First-principles data

Formula  Space group  Case  expt.  Functional  Remark  Result
MgNiZn  Imma  -0.75% uniaxial strain along [100]  -  PBEsol  -  volume 14.0 Å3/atom
Ba4Ti2PtO10  Cmce  +3% uniaxial strain along [010]  -  r2SCAN  -  E(ε) − E(0) 4.603 meV/atom; σ_uniaxial (tensile > 0) 3.174 GPa
YRe2SiC  Cmcm  +2% biaxial strain in the (001) plane  -  PBE  -  N(E) within ~0.2 eV of EF 0.480 states/eV per atom; average of the two in-plane principal stresses (tension taken as positive) 5.604 GPa
ordered PbS0.75Se0.25  R-3m  -  -  WC  doubtful: it includes the strain energy of another functional's geometry  formation energy per atom -0.56 eV per atom
Ga5AlN5P  P3m1  -  -  PBEsol+D3(BJ)  -  N(E) within ~0.4 eV of EF 0.049 states/eV per atom
Cr2HfZrN4  Cmmm  -  -  WC  -  N(E) within ~0.2 eV of EF 0.358 states/eV per atom; spin polarization P close to the Fermi level 20.09 %; max. atomic spin moment ms 2.637 μB
ordered AlP0.75As0.25  Amm2  -  -  GFN1-xTB (tight binding)  -  B0 69 GPa
Ti3Zn  Pmm2  -  -  PET-OMat-S (machine-learned potential)  without LO-TO splitting  maximum zone-center phonon frequency (no LO-TO splitting) 238 cm-1
tetragonal tungsten silicide  I4/mmm  -  -  MACE-MPA-0 (machine-learned potential)  -  total energy with respect to the P6222 structure -72.01 meV/atom
gallium orthovanadate  Pmc21  -1% biaxial strain in the (001) plane  -  PBE  -  E(ε) − E(0) 1.651 meV/atom; average of the two in-plane principal stresses (tension taken as positive) -2.097 GPa
YSc2InN4  R-3m  +2% biaxial strain in the (10-10) plane  -  PBEsol  -  lattice strain Δd/d0 of the (10-10) planes -1.102 %
T′-neodymium copper oxide  -  -3% biaxial strain in the (001) plane, other dimensions held  -  MACE-MPA-0 (machine-learned potential)  -  E(ε) − E(0) 30.81 meV/atom; average of the two in-plane principal stresses (tension taken as positive) -12.71 GPa
rock-salt vanadium(IV) carbide  -  -  density 5.8 g/cm³ (NaCl type, X-ray density), a = 4.14 Å  PBE  -  volumetric mass density 5.823 g cm⁻³; average nearest-neighbour interatomic distance 2.078 Å; lattice parameter a 4.157 Å; mean bond length between the V site and its 6 nearest neighbours 2.078 Å
Ta2IrCo5  Amm2  -3.6% biaxial strain in the (010) plane, other dimensions held  -  PBEsol  -  N(E) within ~0.2 eV of EF 0.835 states/eV per atom; E(ε) − E(0) 73.69 meV/atom; average of the two in-plane principal stresses (tension taken as positive) -29.20 GPa
Sr2HfPbO6  Amm2  -  -  MACE-MPA-0 (machine-learned potential)  without LO-TO splitting  maximum zone-center phonon frequency (no LO-TO splitting) 699 cm-1
CdHgSSe  R3m  -3% biaxial strain in the (0001) plane, other dimensions held  -  PBEsol  -  E(ε) − E(0) 21.36 meV/atom; average of the two in-plane principal stresses (tension taken as positive) -4.337 GPa
WMo2ReS8  P3m1  -  -  PBE+D3(BJ)  -  volume 17.2 Å3/atom
antiperovskite Sc3BIn  Pm-3m  -  -  PBEsol  -  ν_VRH 0.216; polycrystalline longitudinal elastic wave velocity vl 6.076 km/s; polycrystalline shear wave velocity 3.657 km/s; Debye temperature from elastic constants 444.4 K
PdSe  P42/m  -3.6% uniaxial strain along [110]  unstrained PdSe (P42/mbc): volume 19.50 Å³/atom (153 K, diffraction)  PBEsol  -  volume 19.3 Å3/atom
cadmium(II) selenide  P63/mmc  -  CdSe (P63mc): volume 28.05 Å³/atom (diffraction)  PET-MAD-S 1.6 (machine-learned potential)  -  volume 27.4 Å3/atom
Rb3CoNi2F9  P63/mmc  -  -  r2SCAN  -  max. atomic spin moment ms 2.730 μB
Pb2ZrTiO6  P4/mmm  at 3 GPa  -  PBEsol  -  lattice parameter a 4.032 Å; lattice parameter c 7.981 Å; volumetric mass density 8.311 g cm⁻³; average nearest-neighbour interatomic distance 2.129 Å; mean bond length between the Zr site and its 6 nearest neighbours 2.042 Å
wurtzite indium monoarsenide  P63mc  -  InAs (F-43m): shear modulus 30.5 GPa (isotropic average), Young's modulus 74 GPa  PBEsol  doubtful  isotropic shear modulus μ (Hill approximation) 24.09 GPa; VRH Young's modulus 63.13 GPa; elastic stiffness coefficient c11 89.28 GPa; elastic stiffness coefficient c12 44.94 GPa; elastic stiffness coefficient c13 30.45 GPa; elastic stiffness coefficient c33 108.3 GPa
Ga3AsSb2  Imm2  -0.8% uniaxial strain along [100]  -  PBE  -  volume 27.7 Å3/atom